DFT results

| Compound | Symmetry | Case | lab value | Theory | Remark | Result |
|---|---|---|---|---|---|---|
| rhombohedral LiHNb₂O₆ | R3, rhombohedral | at 6 GPa | - | GGA-PBEsol | - | harmonic average of the effective mass of holes over crystal directions 1.628 m₀ |
| hexagonal ZrBaS₃ | P6₃/mmc, hexagonal | - | - | PET-OMat-S (machine-learned potential) | without LO-TO splitting | ω_max(Γ) 354 cm-1 |
| tetragonal GaBP₂ | P4̄m2, tetragonal | - | - | HSE06+D3(BJ) | - | calculated band gap E_g 1.19 eV |
| trigonal Sn₃Mg₄SiN₈ | P3m1, trigonal | - | - | GGA-PBE | - | cell parameter a 6.737 Å; c-axis lattice parameter 5.496 Å; volumetric mass density 4.562 g/cm3; average nearest-neighbor distance ⟨d_NN⟩ 1.956 Å |
| orthorhombic In₂Sr₂O₅ | Ima2, orthorhombic | on the lattice of Ba2In2O5 | - | GGA-PBEsol | - | electron effective mass 0.25 m₀ |
| ZnGe2HfO5 | P3m1 | - | - | rVV10 | - | formation energy per atom -1.86 eV/atom |
| theta-Al₂O₃ | C2/m, monoclinic | +1.6% biaxial strain in the (001) plane | unstrained Al2O3 (C2/m): volume 9.37 Å³/atom (diffraction) | rigid-ion Morse (force field) | - | cell volume per atom 9.1 Å^3/atom |
| greenockite (CdS) | - | -2.4% biaxial strain in the (0001) plane, other dimensions held | - | GGA-PBE | - | average nearest-neighbor distance ⟨d_NN⟩ 2.526 Å; d_min(S–first shell) 2.526 Å; largest S–ligand distance in the first coordination shell 2.534 Å |
| monoclinic AgH₄SbO₄ | P2/m, monoclinic | - | - | PBE+D3(BJ) | - | electron effective mass 0.59 m₀ |
| rhombohedral Ga₅P₃As₂ | R3m, rhombohedral | - | - | GFN1-xTB (tight binding) | without LO-TO splitting | ω_max(Γ) 336 cm-1 |
| trigonal Zr₄SeTe₇ | P3m1, trigonal | - | - | DFT-LDA | - | density of electronic states g(E) within roughly 0.4 eV on either side of the Fermi level 0.460 states/eV per atom |
| orthorhombic ZrSi₂O₆ | C222, orthorhombic | - | - | DFT-LDA | doubtful | harmonic average of the effective mass of holes over crystal directions 1.957 m₀ |